Task: estimate the Boltzmann equation in the hybrid HSE06 result for behierite (TaBO4) (temperature: 300, grain: 20).
Answer: mean lattice thermal conductivity at 300 K by the Boltzmann equation in HSE06 48.44 W/(m K), lattice thermal conductivity in its worst direction at 300 K by the Boltzmann equation in HSE06 44.71 W/(m K), ratio of the best direction's lattice thermal conductivity to the worst's at 300 K by the Boltzmann equation in HSE06 1.25, mean width of the phonons, as a share of their frequency, at 300 K by the Boltzmann equation in HSE06 0.62 %, share of the lattice thermal conductivity that is tunnelling between modes at 300 K by the Boltzmann equation in HSE06 0.94 % and mean lattice thermal conductivity in HSE06 at 300 K in grains of 20 nm 9.3 W/(m K)

Task: estimate the Boltzmann equation in the hybrid HSE06 result for F1 Ga1 O4 V2 [C2/m] (temperature: 300) (remark: without scattering by spins, k-mesh untested).
Answer: mean lattice thermal conductivity at 300 K by the Boltzmann equation in HSE06 16.95 W/(m K), lattice thermal conductivity in HSE06 at 300 K in the worst direction 6.50 W/(m K) and ratio of the lattice thermal conductivity in HSE06 at 300 K in the best direction to that in the worst 5

Q: What does Boltzmann equation in the hybrid HSE06 give for O3 Sc1 Y1 [P63cm] (temperature: 300)?
A: The mean lattice thermal conductivity at 300 K by the Boltzmann equation in HSE06 is 10.83 W/(m K), the lattice thermal conductivity in its worst direction at 300 K by the Boltzmann equation in HSE06 is 10.44 W/(m K), the ratio of the best direction's lattice thermal conductivity to the worst's at 300 K by the Boltzmann equation in HSE06 is 1.06, the mean width of the phonons, as a share of their frequency, at 300 K by the Boltzmann equation in HSE06 is 1.85 % and the share of the lattice thermal conductivity that is tunnelling between modes at 300 K by the Boltzmann equation in HSE06 is 7.13 %.
Experimentally, O3 Sc1 Y1 (cubic sesquioxide, Ia-3) has a thermal conductivity of 4.1 W/(m K) (single crystal, undoped).

Task: estimate the Boltzmann equation in the hybrid HSE06 result for ordered Ge0.125Si0.875O2 [Cmmm] (temperature: 300).
Answer: mean lattice thermal conductivity at 300 K by the Boltzmann equation in HSE06 50.30 W/(m K), lattice thermal conductivity in its worst direction at 300 K by the Boltzmann equation in HSE06 34.59 W/(m K), ratio of the best direction's lattice thermal conductivity to the worst's at 300 K by the Boltzmann equation in HSE06 2.30 and mean width of the phonons, as a share of their frequency, at 300 K by the Boltzmann equation in HSE06 0.53 %

Task: estimate the Boltzmann equation in the hybrid HSE06 result for Ba1 Bi1 La1 Te1 [P4/mmm] (temperature: 300).
Answer: mean lattice thermal conductivity at 300 K by the Boltzmann equation in HSE06 4.40 W/(m K), lattice thermal conductivity in its worst direction at 300 K by the Boltzmann equation in HSE06 4.22 W/(m K), ratio of the best direction's lattice thermal conductivity to the worst's at 300 K by the Boltzmann equation in HSE06 1.07, mean width of the phonons, as a share of their frequency, in HSE06 at 300 K 1.8 % and share of the lattice thermal conductivity that is tunnelling between modes at 300 K by the Boltzmann equation in HSE06 2.11 %

Q: What does Boltzmann equation in the hybrid HSE06 give for Be4 Hg1 Se3 Te1 [P3m1] (temperature: 300)?
A: The mean lattice thermal conductivity at 300 K by the Boltzmann equation in HSE06 is 14.70 W/(m K), the lattice thermal conductivity in its worst direction at 300 K by the Boltzmann equation in HSE06 is 3.72 W/(m K), the ratio of the best direction's lattice thermal conductivity to the worst's at 300 K by the Boltzmann equation in HSE06 is 5.42, the mean width of the phonons, as a share of their frequency, at 300 K by the Boltzmann equation in HSE06 is 0.60 % and the share of the lattice thermal conductivity that is tunnelling between modes at 300 K by the Boltzmann equation in HSE06 is 0.42 %.

Q: What does Boltzmann equation in the hybrid HSE06 give for F1 O1 Sc1 [P21/m] (temperature: 300)?
A: The mean lattice thermal conductivity at 300 K by the Boltzmann equation in HSE06 is 9.32 W/(m K), the lattice thermal conductivity in its worst direction at 300 K by the Boltzmann equation in HSE06 is 8.06 W/(m K), the ratio of the best direction's lattice thermal conductivity to the worst's at 300 K by the Boltzmann equation in HSE06 is 1.24, the mean width of the phonons, as a share of their frequency, at 300 K by the Boltzmann equation in HSE06 is 2.94 % and the share of the lattice thermal conductivity that is tunnelling between modes at 300 K by the Boltzmann equation in HSE06 is 4.46 %.

Q: What does Boltzmann equation in the hybrid HSE06 give for ordered InAs0.5P0.5 [P-4m2] (temperature: 300)?
A: The mean lattice thermal conductivity at 300 K by the Boltzmann equation in HSE06 is 47.51 W/(m K), the lattice thermal conductivity in its worst direction at 300 K by the Boltzmann equation in HSE06 is 45.50 W/(m K), the ratio of the best direction's lattice thermal conductivity to the worst's at 300 K by the Boltzmann equation in HSE06 is 1.07, the mean width of the phonons, as a share of their frequency, at 300 K by the Boltzmann equation in HSE06 is 0.90 % and the share of the lattice thermal conductivity that is tunnelling between modes at 300 K by the Boltzmann equation in HSE06 is 0.00 %.

Q: What does Boltzmann equation in the hybrid HSE06 give for Ca1 Co4 Hf4 Pt1 Sb6 Ti1 [P3m1] (temperature: 300) (remark: k-mesh untested)?
A: The mean lattice thermal conductivity at 300 K by the Boltzmann equation in HSE06 is 6.31 W/(m K), the lattice thermal conductivity in HSE06 at 300 K in the worst direction is 2.42 W/(m K) and the ratio of the lattice thermal conductivity in HSE06 at 300 K in the best direction to that in the worst is 3.4.

Task: estimate the Boltzmann equation in the hybrid HSE06 result for O6 S1 Zn7 [P63] (temperature: 300).
Answer: mean lattice thermal conductivity at 300 K by the Boltzmann equation in HSE06 19.12 W/(m K), mean width of the phonons, as a share of their frequency, at 300 K by the Boltzmann equation in HSE06 1.14 % and share of the lattice thermal conductivity that is tunnelling between modes at 300 K by the Boltzmann equation in HSE06 2.82 %

Q: What does Boltzmann equation in the hybrid HSE06 give for Al1 O4 Sb1 [Cmmm] (temperature: 300)?
A: The mean lattice thermal conductivity at 300 K by the Boltzmann equation in HSE06 is 44.24 W/(m K), the lattice thermal conductivity in HSE06 at 300 K in the worst direction is 27.1 W/(m K), the ratio of the best direction's lattice thermal conductivity to the worst's at 300 K by the Boltzmann equation in HSE06 is 2.14, the mean width of the phonons, as a share of their frequency, at 300 K by the Boltzmann equation in HSE06 is 0.79 % and the share of the lattice thermal conductivity that is tunnelling between modes at 300 K by the Boltzmann equation in HSE06 is 0.60 %.

Task: estimate the Boltzmann equation in the hybrid HSE06 result for Lu2 O7 Si2 [C2/m] (temperature: 300).
Answer: mean lattice thermal conductivity at 300 K by the Boltzmann equation in HSE06 9.61 W/(m K), lattice thermal conductivity in its worst direction at 300 K by the Boltzmann equation in HSE06 7.73 W/(m K), ratio of the best direction's lattice thermal conductivity to the worst's at 300 K by the Boltzmann equation in HSE06 1.49, mean width of the phonons, as a share of their frequency, at 300 K by the Boltzmann equation in HSE06 1.58 % and share of the lattice thermal conductivity that is tunnelling between modes at 300 K by the Boltzmann equation in HSE06 2.18 %
Experiment gives it a thermal conductivity of 4.4 W/(m K) (295 K).

Task: estimate the Boltzmann equation in the hybrid HSE06 result for zincblende ZnO (temperature: 300, grain: 20).
Answer: mean lattice thermal conductivity at 300 K by the Boltzmann equation in HSE06 59.90 W/(m K), lattice thermal conductivity in its worst direction at 300 K by the Boltzmann equation in HSE06 59.90 W/(m K), ratio of the best direction's lattice thermal conductivity to the worst's at 300 K by the Boltzmann equation in HSE06 1.00, mean width of the phonons, as a share of their frequency, at 300 K by the Boltzmann equation in HSE06 0.82 %, share of the lattice thermal conductivity that is tunnelling between modes at 300 K by the Boltzmann equation in HSE06 0.66 % and mean lattice thermal conductivity in HSE06 at 300 K in grains of 20 nm 11.9 W/(m K)
When ZnO (P63mc) is measured, the thermal conductivity is 60 W/(m K) (ceramic, 298 K, 0.5% porosity).

Task: estimate the Boltzmann equation in the hybrid HSE06 result for β-NaFeO2-type ZnGeN2 (temperature: 300).
Answer: mean lattice thermal conductivity at 300 K by the Boltzmann equation in HSE06 64.75 W/(m K), lattice thermal conductivity in its worst direction at 300 K by the Boltzmann equation in HSE06 62.75 W/(m K), ratio of the best direction's lattice thermal conductivity to the worst's at 300 K by the Boltzmann equation in HSE06 1.09, mean width of the phonons, as a share of their frequency, at 300 K by the Boltzmann equation in HSE06 0.71 % and share of the lattice thermal conductivity that is tunnelling between modes at 300 K by the Boltzmann equation in HSE06 0.34 %

Task: estimate the Boltzmann equation in the hybrid HSE06 result for Mg1 O4 W1 [C2/m] (temperature: 300).
Answer: mean lattice thermal conductivity at 300 K by the Boltzmann equation in HSE06 1.79 W/(m K), lattice thermal conductivity in its worst direction at 300 K by the Boltzmann equation in HSE06 1.62 W/(m K), ratio of the best direction's lattice thermal conductivity to the worst's at 300 K by the Boltzmann equation in HSE06 1.25, mean width of the phonons, as a share of their frequency, in HSE06 at 300 K 4.6 % and share of the lattice thermal conductivity that is tunnelling between modes at 300 K by the Boltzmann equation in HSE06 23.43 %

Q: What does Boltzmann equation in the hybrid HSE06 give for ZnAu2GeS4 [P-4] (temperature: 300) (remark: relaxed again to a volume 12% larger than its try's)?
A: The mean lattice thermal conductivity at 300 K by the Boltzmann equation in HSE06 is 4.78 W/(m K), the lattice thermal conductivity in HSE06 at 300 K in the worst direction is 3.88 W/(m K), the ratio of the lattice thermal conductivity in HSE06 at 300 K in the best direction to that in the worst is 1.7, the mean width of the phonons, as a share of their frequency, in HSE06 at 300 K is 1.4 % and the share of the lattice thermal conductivity that is tunnelling between modes at 300 K by the Boltzmann equation in HSE06 is 1.02 %.

Task: estimate the Boltzmann equation in the hybrid HSE06 result for Ni2 O3 [C2/m] (temperature: 300) (remark: without scattering by spins).
Answer: mean lattice thermal conductivity at 300 K by the Boltzmann equation in HSE06 23.35 W/(m K), lattice thermal conductivity in its worst direction at 300 K by the Boltzmann equation in HSE06 8.00 W/(m K) and ratio of the best direction's lattice thermal conductivity to the worst's at 300 K by the Boltzmann equation in HSE06 5.11

Task: estimate the Boltzmann equation in the hybrid HSE06 result for theta-Al2O3 (temperature: 300, grain: 20).
Answer: mean lattice thermal conductivity at 300 K by the Boltzmann equation in HSE06 36.61 W/(m K), lattice thermal conductivity in its worst direction at 300 K by the Boltzmann equation in HSE06 27.32 W/(m K), ratio of the best direction's lattice thermal conductivity to the worst's at 300 K by the Boltzmann equation in HSE06 1.75, mean width of the phonons, as a share of their frequency, at 300 K by the Boltzmann equation in HSE06 0.74 %, share of the lattice thermal conductivity that is tunnelling between modes at 300 K by the Boltzmann equation in HSE06 1.22 % and mean lattice thermal conductivity in HSE06 at 300 K in grains of 20 nm 12.7 W/(m K)
Experimentally, Al2O3 (phase not stated) has a thermal conductivity of 0.3 W/(cm K) (300 K).

Task: estimate the Boltzmann equation in the hybrid HSE06 result for Cu1 O4 Pb1 Si1 Tl1 [P21/c] (temperature: 300) (remark: relaxed again to a volume 8% larger than its try's).
Answer: mean lattice thermal conductivity at 300 K by the Boltzmann equation in HSE06 0.50 W/(m K), lattice thermal conductivity in its worst direction at 300 K by the Boltzmann equation in HSE06 0.31 W/(m K), ratio of the best direction's lattice thermal conductivity to the worst's at 300 K by the Boltzmann equation in HSE06 2.28, mean width of the phonons, as a share of their frequency, in HSE06 at 300 K 5.5 % and share of the lattice thermal conductivity that is tunnelling between modes in HSE06 at 300 K 42 %

Task: estimate the Boltzmann equation in the hybrid HSE06 result for ordered Sn0.5Ge0.5O2 [Cmmm] (temperature: 300, grain: 20).
Answer: mean lattice thermal conductivity at 300 K by the Boltzmann equation in HSE06 33.38 W/(m K), lattice thermal conductivity in its worst direction at 300 K by the Boltzmann equation in HSE06 25.83 W/(m K), ratio of the best direction's lattice thermal conductivity to the worst's at 300 K by the Boltzmann equation in HSE06 1.55, mean width of the phonons, as a share of their frequency, at 300 K by the Boltzmann equation in HSE06 1.06 %, share of the lattice thermal conductivity that is tunnelling between modes at 300 K by the Boltzmann equation in HSE06 0.85 % and mean lattice thermal conductivity in HSE06 at 300 K in grains of 20 nm 10.5 W/(m K)

Task: estimate the Boltzmann equation in the hybrid HSE06 result for ordered NaTa0.5Nb0.5O2 [P-3m1] (temperature: 300).
Answer: mean lattice thermal conductivity at 300 K by the Boltzmann equation in HSE06 33.22 W/(m K), lattice thermal conductivity in its worst direction at 300 K by the Boltzmann equation in HSE06 3.18 W/(m K), ratio of the best direction's lattice thermal conductivity to the worst's at 300 K by the Boltzmann equation in HSE06 15.17, mean width of the phonons, as a share of their frequency, at 300 K by the Boltzmann equation in HSE06 0.90 % and share of the lattice thermal conductivity that is tunnelling between modes at 300 K by the Boltzmann equation in HSE06 1.00 %

Q: What does Boltzmann equation in the hybrid HSE06 give for Cu2 Li4 Nb1 S8 V1 [P-4m2] (temperature: 300)?
A: The mean lattice thermal conductivity at 300 K by the Boltzmann equation in HSE06 is 3.94 W/(m K), the lattice thermal conductivity in HSE06 at 300 K in the worst direction is 2.37 W/(m K), the ratio of the lattice thermal conductivity in HSE06 at 300 K in the best direction to that in the worst is 3, the mean width of the phonons, as a share of their frequency, in HSE06 at 300 K is 4.1 % and the share of the lattice thermal conductivity that is tunnelling between modes at 300 K by the Boltzmann equation in HSE06 is 3.26 %.

Task: estimate the Boltzmann equation in the hybrid HSE06 result for Ca1 Co2 O4 [P21/m] (temperature: 300).
Answer: mean lattice thermal conductivity at 300 K by the Boltzmann equation in HSE06 31.75 W/(m K), lattice thermal conductivity in its worst direction at 300 K by the Boltzmann equation in HSE06 15.48 W/(m K), ratio of the best direction's lattice thermal conductivity to the worst's at 300 K by the Boltzmann equation in HSE06 2.72, mean width of the phonons, as a share of their frequency, at 300 K by the Boltzmann equation in HSE06 0.49 % and share of the lattice thermal conductivity that is tunnelling between modes at 300 K by the Boltzmann equation in HSE06 1.01 %

Q: What does Boltzmann equation in the hybrid HSE06 give for Ba3 Lu2 O9 Y2 [R3] (temperature: 300)?
A: The mean lattice thermal conductivity at 300 K by the Boltzmann equation in HSE06 is 1.30 W/(m K), the lattice thermal conductivity in its worst direction at 300 K by the Boltzmann equation in HSE06 is 1.18 W/(m K), the ratio of the best direction's lattice thermal conductivity to the worst's at 300 K by the Boltzmann equation in HSE06 is 1.31, the mean width of the phonons, as a share of their frequency, in HSE06 at 300 K is 6.6 % and the share of the lattice thermal conductivity that is tunnelling between modes in HSE06 at 300 K is 38 %.

Q: What does Boltzmann equation in the hybrid HSE06 give for wurtzite AlSb [P63mc] (temperature: 300)?
A: The mean lattice thermal conductivity at 300 K by the Boltzmann equation in HSE06 is 49.08 W/(m K), the lattice thermal conductivity in its worst direction at 300 K by the Boltzmann equation in HSE06 is 48.25 W/(m K), the ratio of the best direction's lattice thermal conductivity to the worst's at 300 K by the Boltzmann equation in HSE06 is 1.03, the mean width of the phonons, as a share of their frequency, at 300 K by the Boltzmann equation in HSE06 is 0.18 % and the share of the lattice thermal conductivity that is tunnelling between modes at 300 K by the Boltzmann equation in HSE06 is 0.05 %.
In experiments on AlSb (F-43m), the thermal conductivity is 57 W/(m K) (300 K, handbook value).

Q: What does Boltzmann equation in the hybrid HSE06 give for zircon-type LuVO4 (temperature: 300)?
A: The mean lattice thermal conductivity at 300 K by the Boltzmann equation in HSE06 is 6.44 W/(m K), the lattice thermal conductivity in its worst direction at 300 K by the Boltzmann equation in HSE06 is 6.03 W/(m K), the ratio of the best direction's lattice thermal conductivity to the worst's at 300 K by the Boltzmann equation in HSE06 is 1.20, the mean width of the phonons, as a share of their frequency, at 300 K by the Boltzmann equation in HSE06 is 2.25 % and the share of the lattice thermal conductivity that is tunnelling between modes at 300 K by the Boltzmann equation in HSE06 is 4.83 %.
Measurements on LuVO4 (I41/amd) find a thermal conductivity of 7.96 W/(m K) (zircon type, along a).

Q: What does Boltzmann equation in the hybrid HSE06 give for Ni(NO3)2 [Pa-3] (temperature: 300) (remark: without scattering by spins)?
A: The mean lattice thermal conductivity at 300 K by the Boltzmann equation in HSE06 is 1.99 W/(m K), the lattice thermal conductivity in its worst direction at 300 K by the Boltzmann equation in HSE06 is 1.99 W/(m K) and the ratio of the best direction's lattice thermal conductivity to the worst's at 300 K by the Boltzmann equation in HSE06 is 1.00.

Task: estimate the Boltzmann equation in the hybrid HSE06 result for Al4 As7 Ga2 Li1 Sn1 [R3m] (temperature: 300).
Answer: mean lattice thermal conductivity at 300 K by the Boltzmann equation in HSE06 12.59 W/(m K), lattice thermal conductivity in HSE06 at 300 K in the worst direction 2.45 W/(m K), ratio of the lattice thermal conductivity in HSE06 at 300 K in the best direction to that in the worst 7.2, mean width of the phonons, as a share of their frequency, in HSE06 at 300 K 1.1 % and share of the lattice thermal conductivity that is tunnelling between modes at 300 K by the Boltzmann equation in HSE06 0.95 %

Task: estimate the Boltzmann equation in the hybrid HSE06 result for CuPtO2 [Pmna] (temperature: 300) (remark: without scattering by spins).
Answer: mean lattice thermal conductivity at 300 K by the Boltzmann equation in HSE06 66.64 W/(m K), lattice thermal conductivity in its worst direction at 300 K by the Boltzmann equation in HSE06 56.48 W/(m K) and ratio of the best direction's lattice thermal conductivity to the worst's at 300 K by the Boltzmann equation in HSE06 1.28

Task: estimate the Boltzmann equation in the hybrid HSE06 result for Cu1 O2 Tm1 [R-3m] (temperature: 300).
Answer: mean lattice thermal conductivity at 300 K by the Boltzmann equation in HSE06 27.89 W/(m K), lattice thermal conductivity in HSE06 at 300 K in the worst direction 23.9 W/(m K), ratio of the best direction's lattice thermal conductivity to the worst's at 300 K by the Boltzmann equation in HSE06 1.50, mean width of the phonons, as a share of their frequency, at 300 K by the Boltzmann equation in HSE06 1.35 % and share of the lattice thermal conductivity that is tunnelling between modes at 300 K by the Boltzmann equation in HSE06 0.35 %

Q: What does Boltzmann equation in the hybrid HSE06 give for CuInS2 [Pmc21] (temperature: 300)?
A: The mean lattice thermal conductivity at 300 K by the Boltzmann equation in HSE06 is 8.76 W/(m K), the lattice thermal conductivity in its worst direction at 300 K by the Boltzmann equation in HSE06 is 7.43 W/(m K), the ratio of the best direction's lattice thermal conductivity to the worst's at 300 K by the Boltzmann equation in HSE06 is 1.29, the mean width of the phonons, as a share of their frequency, in HSE06 at 300 K is 2.3 % and the share of the lattice thermal conductivity that is tunnelling between modes at 300 K by the Boltzmann equation in HSE06 is 1.03 %.
Experimentally, CuInS2 (chalcopyrite, I-42d) has a thermal conductivity of 0.037 W/(cm K).

Task: estimate the Boltzmann equation in the hybrid HSE06 result for 2H delafossite CuCrO2 (temperature: 300) (remark: without scattering by spins).
Answer: mean lattice thermal conductivity at 300 K by the Boltzmann equation in HSE06 78.24 W/(m K), lattice thermal conductivity in its worst direction at 300 K by the Boltzmann equation in HSE06 70.90 W/(m K) and ratio of the best direction's lattice thermal conductivity to the worst's at 300 K by the Boltzmann equation in HSE06 1.31
When CuCrO2 (R-3m) is measured, the thermal conductivity is 5.5 W/(m K) (polycrystal, 300 K).